Crystal	Symmetry	Case	Functional	Calculated E_gap [eV]	expt.
AgCuS (silver copper sulfide)	Ima2	-	r2SCAN+D3(BJ)	0.51	AgCuS (room-temperature orthorhombic (beta), Cmc21): band gap 0.9 eV (optical diffuse reflectance)
Rb2KNb3O9	P3m1	at 6 GPa	GGA-PBEsol	2.00	-